DFT results

Calculations on iron titanium oxide (Fe2TiO5) (No. 36) with PBE yield a longest distance from Ti to its first shell of neighbours of 2.099 Å.
With PBE+U, we obtain for Gd3Co3Ga (Cmcm) a lattice constant a of 4.162 Å, a lattice constant b of 10.09 Å and a lattice constant c of 13.02 Å. As measured, it has a = 4.119, b = 10.08, c = 13.14 Å (on the paper's own axes).
Calculations on gallium aluminum nitride (GaAlN2) (No. 160) with HSE06@PBE yield a theoretical band gap of 1.34 eV.
With rSCAN, we obtain for MoRuGe2 (P21) a volume of 14.8 Å³/atom.
Calculations on hafnium titanium vanadium sulfide (HfTi2VS8) (No. 3) with AM05 (remark: doubtful: it includes the strain energy of another functional's geometry) yield a formation energy of -1.01 eV/atom.
Calculations on magnesium titanium oxide (MgTiO3) (No. 160) with rigid-ion Morse (force field) (remark: doubtful: the cell is unstable against strain in DFT) yield an elastic constant C44 of 2.31 GPa and a Poisson's ratio (Hill average) of 0.396.
With PBE, we obtain for a sheet of BSb (+3.6% biaxial strain in its plane) an electron affinity of 4.26 eV.
With LDA, we obtain for Al4In2NSb5 (No. 156) (P = 3 GPa) a density of states within about 0.4 eV of the Fermi level of 0.143 states/eV per atom.